First-principles data

When the Hg₂Zn₃Se₄Te (010) surface in R3m, no. 160 (film 4.2 angstroms in thickness) is calculated with MS-B86bl, the computed direct band gap is 1.838 eV.
We ran LDA on the ZrSnO₄ (100) surface in I4̄m2, no. 119 (film 5.9 angstroms in thickness) and found that its computed direct band gap is 2.392 eV.
We ran HSE06 on the double perovskite MgLa₂PtO₆ (010) surface (film 11.3 angstroms in thickness) and found that its computed direct band gap is 2.045 eV.
When the SnS (100) surface in I4/m, no. 87 (film 11.1 angstroms in thickness) is calculated with HISS, the computed direct band gap is 2.372 eV. As measured, bulk SnS (orthorhombic, Pnma) has a smallest direct gap of 1.3 eV (bulk).
When MgPbSe2 in R3m is calculated with HSE06, the computed direct band gap is 1.974 eV.
We ran HSE06 on the InGa₄AlSb₆ (010) surface in Cm, no. 8 (film 19.6 angstroms in thickness) and found that its computed direct band gap is 1.304 eV.
When the (11-20) surface of MgHgZn2S4 in R3m (9.8 Å film) is calculated with rMS-RPBEl, the computed direct band gap is 2.029 eV.
We ran WC on ordered AlP₀.₂₅As₀.₇₅ in P3m1, no. 156 and found that its computed direct band gap is 1.726 eV.
When the (001) surface of FeSeS in P213 (5.5 Å film) is calculated with r2SCAN, the computed direct band gap is 0.825 eV.
When Pb₄SnSTe₄ in Cm, no. 8 is calculated with HSE06, the computed direct band gap is 0.780 eV.
When the (010) surface of cotunnite HfO2 in Pnma (8.2 Å film) is calculated with HSE06, the computed direct band gap is 5.653 eV. When bulk HfO2 (monoclinic, P21/c) is measured, the smallest direct gap is 5.61 eV (powder, 300 K, diffuse reflectance).
When MgBe₂Te₃ in Cc, no. 9 is calculated with HISS, the computed direct band gap is 3.360 eV and the orientationally averaged effective hole mass (harmonic average) is 0.334 m0.
When the (11-20) surface of ScPbIO6 in P312 (5.4 Å film) is calculated with HSE06, the computed direct band gap is 3.657 eV.
We ran PBEsol on the RbHgSbSe₃ (001) surface in P2₁/c, no. 14 (film 8.4 angstroms in thickness) and found that its computed direct band gap is 1.610 eV.
We ran PBEsol+D3 on Cs2SrSn2Se4 in C2/m and found that its computed direct band gap is 0.824 eV.
When the MgCdSSe (010) surface in Pmc2₁, no. 26 (film 21.5 angstroms in thickness) is calculated with r2SCAN, the computed direct band gap is 2.207 eV.